First-principles data

formula; space group; case; functional; remark; result; measured
Mg6O5S; P2/m; -0.75% uniaxial strain along [010]; DFT-LDA; doubtful; hole effective mass (harmonic mean over directions) 0.534 m₀; -
cubic PTO; -; at a pressure of 12 GPa; DFT (PBE); without LO-TO splitting; highest Γ-point phonon frequency 526 cm-1; PbTiO3 (tetragonal perovskite, P4mm) at ambient pressure: highest zone-centre phonon 626.8 cm⁻¹ (ceramic, 300 K, unpolarised Raman)
MnCoPd₃Ni₃; P4̄m2, No. 115; -; DFT (PBE); -; calculated bandgap energy 0.00 eV; -
Sn₄Ge₄Se₇Te; Pm, No. 6; -; HSE06@PBE; -; calculated bandgap energy 1.08 eV; -
InGaAlAs3; P3m1; -; rSCAN; -; E_f -0.47 eV atom⁻¹; -
CSi₃O₈; P3m1, No. 156; -; DFT-LDA; doubtful: it includes the strain energy of another functional's geometry; E_f -2.42 eV atom⁻¹; -
Al₂SeS; -; two-dimensional (2D) nanosheet, biaxial strain ε_∥ = +6%; DFT (PBEsol); -; effective mass of electrons 0.35 m₀; -
ScInN₂; C2/m, No. 12; -; DFT-LDA; -; effective mass of electrons 0.44 m₀; -
Ba₂Ag₂PBi; P6̄m2, No. 187; +0.75% equibiaxial strain in (112̄0); DFT (PBEsol); -; average volume per atom 28.9 Å³ per atom; -
Pb₂HfZrS₆; Pmm2, No. 25; -; DFT-LDA; doubtful: it includes the strain energy of another functional's geometry; E_f -1.15 eV atom⁻¹; -
fluorite calcium fluoride; -; -1% equibiaxial strain in (001); DFT (PBEsol); -; ε_s 7.5; unstrained CaF2 (fluorite, Fm-3m): static permittivity 6.8 (298 K, colourless)
Mo₃WTe₈; Imm2, No. 44; +1% equibiaxial strain in (010); rev-vdW-DF2; doubtful; effective mass of electrons 0.51 m₀; -
TiPdSi₂; Pmc2₁, No. 26; +1% equibiaxial strain in (100); RPBE; -; average DOS within approximately ±0.2 eV of the Fermi level 0.416 states/eV per atom; -
In₂Ga₂AlSb₅; R3m, No. 160; -; DFT (PBEsol); -; average volume per atom 31.2 Å³ per atom; -
Al₄PAs₃; Pmm2, No. 25; +2.25% equibiaxial strain in (001); DFT (PBE); -; effective mass of electrons 0.34 m₀; -
HfTiC₂; P4/mmm, No. 123; -; DFT (PBE); -; average volume per atom 11.5 Å³ per atom; -